Simulation summary

Al1 In2 Mg5 in I4/mmm, No. 139
functional: r²SCAN
volume per atom: 22 Å³/atom

S5 Sb2 Sr2 in P2₁/c, No. 14
functional: r2SCAN+rVV10
volume per atom: 28 Å³/atom

Pd1 Rh1 Ru1 in P4/nmm, No. 129
functional: r²SCAN
volume per atom: 14 Å³/atom

Cu1 S4 Ta1 V1 in Imma, No. 74
functional: r²SCAN
volume per atom: 18 Å³/atom

Na1 P1 Pd1 Se4 in I4/mcm, No. 140
functional: r2SCAN+rVV10
volume per atom: 26 Å³/atom

monoclinic RbH₂PO₄ in P2₁/m, No. 11
functional: r²SCAN
volume per atom: 13 Å³/atom
expt.: volume 13.58 Å³/atom (diffraction)

C3 Cr4 Ni3 Sc2 in C2/c, No. 15
functional: r²SCAN
volume per atom: 11 Å³/atom

Cl6 Cu1 K2 V1 in C2, No. 5
functional: r2SCAN+U+rVV10
volume per atom: 23 Å³/atom

Hf4 Rh7 Si6 in Im3̄m, No. 229
functional: r²SCAN
volume per atom: 15 Å³/atom

C4 Co1 Y3 in P1̄, No. 2
functional: r²SCAN
volume per atom: 14 Å³/atom

Rh18Zn11B8 in P4/mbm
functional: r²SCAN
volume per atom: 12 Å³/atom
expt.: volume 12.14 Å³/atom (diffraction)

LaInSe2 in Amm2
functional: r2SCAN+rVV10
volume per atom: 26 Å³/atom

Al3 Sr2 Zn1 in Pmm2, No. 25
functional: r²SCAN
volume per atom: 26 Å³/atom

Sb1 Sc1 Ti2 in Cmcm, No. 63
functional: r²SCAN
volume per atom: 20 Å³/atom

Ag1 Ir1 O6 Pd1 in P3̄1c, No. 163
functional: r²SCAN
volume per atom: 12 Å³/atom

Ni3 Ru1 Y2 in R3̄m, No. 166
functional: r²SCAN
volume per atom: 16 Å³/atom